DFT results

[r2SCAN+D4] CuC4N3 (P1, no. 1): calculated bandgap energy = 2.45 eV
[HSE06 hybrid DFT] Ca3GeO (C2221, no. 20): calculated bandgap energy = 1.01 eV [experiment: Ca3GeO (Imma): band gap = 0.8 eV (powder, diffuse reflectance)]